CaAgTeF (P4/nmm) by DFT-PBEsol => elastic constant C33 76.62 GPa, elastic constant C44 29.29 GPa, Poisson's ratio (Hill average) 0.309, longitudinal speed of sound in a polycrystal 3.955 km/s, transverse speed of sound in a polycrystal 2.081 km/s, elastic Debye temperature 254.8 K
trigonal silicon carbide (P3m1), (0001) biaxial strain, ε = +1.5% by DFT-PBEsol => elastic constant C33 479.0 GPa, elastic constant C44 130.0 GPa, energy relative to the unstrained cell 7.814 meV/atom, mean in-plane stress, positive in tension 7.818 GPa, Poisson's ratio (Hill average) 0.161, longitudinal speed of sound in a polycrystal 11.55 km/s; vs experimental value: SiC (P63mc): longitudinal speed of sound = 12.03 km/s (ceramic, pressureless sintered Regular Hexoloy, residual porosity, density 3.152 g/cm3, ultrasonic); unstrained SiC (P63mc): Poisson's ratio = 0.17 (ceramic, X-ray elastic constant from (2.0.15) plane, sintered, textured, X-ray diffraction under bending)
tetragonal ordered Ga<sub>0.5</sub>Al<sub>0.5</sub>Sb (P-4m2) by DFT-PBEsol => elastic constant C33 80.73 GPa, elastic constant C44 37.87 GPa, Poisson's ratio (Hill average) 0.262, Vickers hardness (empirical estimate) 4.529 GPa, longitudinal speed of sound in a polycrystal 4.367 km/s, transverse speed of sound in a polycrystal 2.480 km/s; vs experimental value: Ga0.5Al0.5Sb (alloy, F-43m): Knoop hardness = 335 kgf/mm² (polycrystal)
InAl2N2As (I-4m2) by DFT-PBEsol => elastic constant C33 168.7 GPa, elastic constant C44 73.43 GPa, Poisson's ratio (Hill average) 0.323, Vickers hardness (empirical estimate) 7.303 GPa, longitudinal speed of sound in a polycrystal 6.202 km/s, transverse speed of sound in a polycrystal 3.169 km/s
delafossite ScCuO<sub>2</sub> (R-3m) by DFT-PBEsol => elastic constant C33 392.4 GPa, elastic constant C44 18.80 GPa, Poisson's ratio (Hill average) 0.359, longitudinal speed of sound in a polycrystal 6.741 km/s, transverse speed of sound in a polycrystal 3.162 km/s, elastic Debye temperature 455.4 K
rhombohedral ScInAl<sub>2</sub>N<sub>4</sub> (R3m) by DFT-PBEsol => elastic constant C33 488.2 GPa, elastic constant C44 126.4 GPa, Poisson's ratio (Hill average) 0.238, longitudinal speed of sound in a polycrystal 8.617 km/s, transverse speed of sound in a polycrystal 5.053 km/s, elastic Debye temperature 771.7 K
hexagonal ZrWC<sub>2</sub> (P-6m2) by DFT-r2SCAN => elastic constant C33 639.1 GPa, elastic constant C44 107.5 GPa, Drude plasma energy (mean over directions) 3.408 eV, Drude plasma energy (in the basal plane) 2.862 eV, Drude plasma energy (along c) 4.297 eV, resistivity times mean free path, ρλ (mean over directions) 26.66 10⁻¹⁶ Ω m²
trigonal lead metatantalate (P-31m) by DFT-PBEsol => elastic constant C33 98.37 GPa, elastic constant C44 38.56 GPa, Poisson's ratio (Hill average) 0.310, longitudinal speed of sound in a polycrystal 4.393 km/s, transverse speed of sound in a polycrystal 2.305 km/s, elastic Debye temperature 315.5 K
hexagonal potassium antimonide (P6<sub>3</sub>/mmc) by DFT-PBEsol => elastic constant C33 28.94 GPa, elastic constant C44 4.93 GPa, Poisson's ratio (Hill average) 0.277, longitudinal speed of sound in a polycrystal 3.054 km/s, transverse speed of sound in a polycrystal 1.697 km/s, elastic Debye temperature 161.9 K
hexagonal Ti<sub>2</sub>AlB (P6<sub>3</sub>/mmc) by DFT-PBEsol => elastic constant C33 225.9 GPa, elastic constant C44 83.82 GPa, Poisson's ratio (Hill average) 0.234, longitudinal speed of sound in a polycrystal 7.591 km/s, transverse speed of sound in a polycrystal 4.472 km/s, elastic Debye temperature 602.1 K
rhombohedral TiNbMoC<sub>2</sub> (R3m) by DFT-PBEsol => elastic constant C33 444.0 GPa, elastic constant C44 105.2 GPa, Drude plasma energy (mean over directions) 4.113 eV, Drude plasma energy (in the basal plane) 4.121 eV, Drude plasma energy (along c) 4.095 eV, resistivity times mean free path, ρλ (mean over directions) 14.66 10⁻¹⁶ Ω m²
MgB2SnO6 (R-3) by DFT-PBEsol => elastic constant C33 189.3 GPa, elastic constant C44 68.78 GPa, Poisson's ratio (Hill average) 0.259, longitudinal speed of sound in a polycrystal 7.595 km/s, transverse speed of sound in a polycrystal 4.330 km/s, elastic Debye temperature 673.7 K
trigonal ordered Ge<sub>0.25</sub>Si<sub>0.75</sub> (P3m1) by DFT-PBEsol => elastic constant C33 201.2 GPa, elastic constant C44 46.16 GPa, Poisson's ratio (Hill average) 0.224, Vickers hardness (empirical estimate) 8.914 GPa, longitudinal speed of sound in a polycrystal 7.246 km/s, transverse speed of sound in a polycrystal 4.320 km/s
w-boron nitride (P6<sub>3</sub>mc) by DFT-PBEsol => elastic constant C33 1052 GPa, elastic constant C44 333.0 GPa, Poisson's ratio (Hill average) 0.123, Vickers hardness (empirical estimate) 58.82 GPa, longitudinal speed of sound in a polycrystal 16.09 km/s, transverse speed of sound in a polycrystal 10.55 km/s; vs experimental value: Knoop hardness = 34 GPa (wurtzite (w-BN)), longitudinal speed of sound = 16 km/s (wurtzite, orientational average, inelastic X-ray scattering), transverse speed of sound = 11450 m/s (wurtzite, orientational average, inelastic X-ray scattering); BN (cubic, F-43m): Poisson's ratio = 0.121 (298 K, isotropic aggregate average from single-crystal elastic constants)
HfVNb2N4 (P-6m2) by DFT-PBEsol => elastic constant C33 642.2 GPa, elastic constant C44 157.4 GPa, Poisson's ratio (Hill average) 0.256, longitudinal speed of sound in a polycrystal 7.667 km/s, transverse speed of sound in a polycrystal 4.391 km/s, elastic Debye temperature 670.3 K
scheelite-type lead tungstate (I4<sub>1</sub>/a) by DFT-PBEsol => elastic constant C33 95.15 GPa, elastic constant C44 23.20 GPa, Poisson's ratio (Hill average) 0.349, longitudinal speed of sound in a polycrystal 3.566 km/s, transverse speed of sound in a polycrystal 1.719 km/s, elastic Debye temperature 234.2 K
InAl2N3 (P3m1) by DFT-PBEsol => elastic constant C33 380.1 GPa, elastic constant C44 68.63 GPa, Poisson's ratio (Hill average) 0.290, Vickers hardness (empirical estimate) 12.83 GPa, longitudinal speed of sound in a polycrystal 7.696 km/s, transverse speed of sound in a polycrystal 4.188 km/s
hexagonal beryllium (P6<sub>3</sub>/mmc) by DFT-PBE => elastic constant C33 377.7 GPa, elastic constant C44 164.9 GPa, Poisson's ratio (Hill average) 0.057, longitudinal speed of sound in a polycrystal 13.29 km/s, transverse speed of sound in a polycrystal 9.109 km/s, elastic Debye temperature 1483 K; vs experimental value: C33 = 349 GPa (single crystal), C44 = 154.9 GPa (hcp, single crystal, 298 K, adiabatic), Poisson's ratio = 0.032 (polycrystal, 295 K), longitudinal speed of sound = 12.89 km/s (isotropic), transverse speed of sound = 8.71 km/s, Debye temperature = 1000 K (calorimetric, specific heat)
wurtzite aluminum nitride, (0001) biaxial strain, ε = -1% by DFT-PBEsol => elastic constant C33 386.4 GPa, elastic constant C44 106.8 GPa, energy relative to the unstrained cell 3.085 meV/atom, mean in-plane stress, positive in tension -4.716 GPa, Poisson's ratio (Hill average) 0.263, longitudinal speed of sound in a polycrystal 10.66 km/s; vs experimental value: unstrained AlN (P63mc): C44 = 118 GPa, Poisson's ratio = 0.25 (ceramic, hot-pressed), longitudinal speed of sound = 10.79 km/s (ceramic, average over several tests, plate impact tests); unstrained AlN (wurtzite, P63mc): C33 = 395 GPa
trigonal YScInN<sub>3</sub> (P3m1) by DFT-PBEsol => elastic constant C33 343.3 GPa, elastic constant C44 89.12 GPa, Poisson's ratio (Hill average) 0.260, longitudinal speed of sound in a polycrystal 7.172 km/s, transverse speed of sound in a polycrystal 4.085 km/s, elastic Debye temperature 579.9 K
Janus SnSSe, (0001) biaxial strain, ε = +1% by PBE+D3(BJ) => elastic constant C33 30.42 GPa, elastic constant C44 11.88 GPa, energy relative to the unstrained cell 1.737 meV/atom, mean in-plane stress, positive in tension 1.231 GPa, Poisson's ratio (Hill average) 0.245
tetragonal ordered In<sub>0.75</sub>Al<sub>0.25</sub>P (P-4m2) by DFT-PBEsol => elastic constant C33 100.2 GPa, elastic constant C44 46.08 GPa, Poisson's ratio (Hill average) 0.289, Vickers hardness (empirical estimate) 5.287 GPa, longitudinal speed of sound in a polycrystal 5.256 km/s, transverse speed of sound in a polycrystal 2.861 km/s
tetragonal Ta<sub>3</sub>HfC<sub>4</sub> (P4/mmm) by DFT-PBEsol => elastic constant C33 691.3 GPa, elastic constant C44 181.8 GPa, Poisson's ratio (Hill average) 0.223, longitudinal speed of sound in a polycrystal 6.575 km/s, transverse speed of sound in a polycrystal 3.927 km/s, elastic Debye temperature 577.8 K
trigonal Cd<sub>2</sub>ZnS<sub>3</sub> (P3m1) by DFT-PBEsol => elastic constant C33 115.5 GPa, elastic constant C44 17.70 GPa, Poisson's ratio (Hill average) 0.357, longitudinal speed of sound in a polycrystal 4.456 km/s, transverse speed of sound in a polycrystal 2.103 km/s, elastic Debye temperature 248.2 K
rhombohedral tungsten ditelluride (R3m) by rev-vdW-DF2 => elastic constant C33 40.19 GPa, elastic constant C44 16.97 GPa, Poisson's ratio (Hill average) 0.206
rhombohedral RbO<sub>3</sub>Br (R3m) by DFT-r2SCAN => elastic constant C33 30.24 GPa, elastic constant C44 15.96 GPa, Poisson's ratio (Hill average) 0.240, longitudinal speed of sound in a polycrystal 3.300 km/s, transverse speed of sound in a polycrystal 1.931 km/s, elastic Debye temperature 243.8 K
chalcopyrite copper aluminum diselenide by DFT-PBEsol => elastic constant C33 98.49 GPa, elastic constant C44 40.45 GPa, Poisson's ratio (Hill average) 0.323, longitudinal speed of sound in a polycrystal 4.827 km/s, transverse speed of sound in a polycrystal 2.469 km/s, elastic Debye temperature 296.9 K
trigonal Hf<sub>2</sub>ZrC<sub>2</sub>N (P-3m1) by DFT-r2SCAN => elastic constant C33 496.8 GPa, elastic constant C44 192.4 GPa, Drude plasma energy (mean over directions) 5.282 eV, Drude plasma energy (in the basal plane) 5.831 eV, Drude plasma energy (along c) 3.961 eV, resistivity times mean free path, ρλ (mean over directions) 16.44 10⁻¹⁶ Ω m²
rhombohedral ordered Ga<sub>0.5</sub>Al<sub>0.5</sub>N (R-3m) by DFT (LDA) => elastic constant C33 624.7 GPa, elastic constant C44 158.4 GPa, Poisson's ratio (Hill average) 0.208, longitudinal speed of sound in a polycrystal 9.268 km/s, transverse speed of sound in a polycrystal 5.629 km/s, elastic Debye temperature 904.3 K
HfV3N4 (P4/mmm) by DFT-r2SCAN => elastic constant C33 541.5 GPa, elastic constant C44 127.5 GPa, Poisson's ratio (Hill average) 0.270, longitudinal speed of sound in a polycrystal 7.692 km/s, transverse speed of sound in a polycrystal 4.320 km/s, elastic Debye temperature 674.4 K
delafossite copper aluminum oxide (R-3m) by DFT-PBE => elastic constant C33 528.4 GPa, elastic constant C44 38.45 GPa, Poisson's ratio (Hill average) 0.297, longitudinal speed of sound in a polycrystal 7.438 km/s, transverse speed of sound in a polycrystal 3.996 km/s, elastic Debye temperature 611.4 K
hexagonal ordered Hf<sub>0.25</sub>Zr<sub>0.75</sub>N (P-6m2) by DFT-PBEsol => elastic constant C33 552.0 GPa, elastic constant C44 132.4 GPa, Poisson's ratio (Hill average) 0.244, longitudinal speed of sound in a polycrystal 7.360 km/s, transverse speed of sound in a polycrystal 4.280 km/s, elastic Debye temperature 622.8 K